Calculated properties

Q: What does r2SCAN give for Na2Co12P7 (P-6)?
A: The volume is 11.4 Å³ per atom.

Task: estimate the r2SCAN result for chalcostibite copper antimony disulphide (No. 62).
Answer: volume 21.0 Å³ per atom
Experimentally, CuSbS2 (Pnma) has a volume of 20.69 Å³/atom (diffraction).

Task: estimate the r2SCAN result for Sr2In2O5 (Pnma).
Answer: volume 15.6 Å³ per atom
In experiments on Sr2In2O5 (Ima2), the volume is 15.46 Å³/atom (diffraction).

Q: What does r2SCAN give for Al2TeSe2 (No. 109)?
A: The volume is 28.9 Å³ per atom.